1. β-cristobalite SiO2 (I-42d), -1.2% isotropic strain within the (100) plane: non-SCC DFTB (tight binding) atomic volume 13.7 Å3/atom [experiment: unstrained SiO2 (P3121): volume 12.58 Å³/atom (diffraction)]